First-principles data

Experiment gives LaFeO3 (Pnma) a volume of 12.14 Å³/atom (275 K, diffraction).
Task: estimate the HSE06 result for orthorhombic LaFeO3 [Pnma].
Answer: volume 12.1 Å³/atom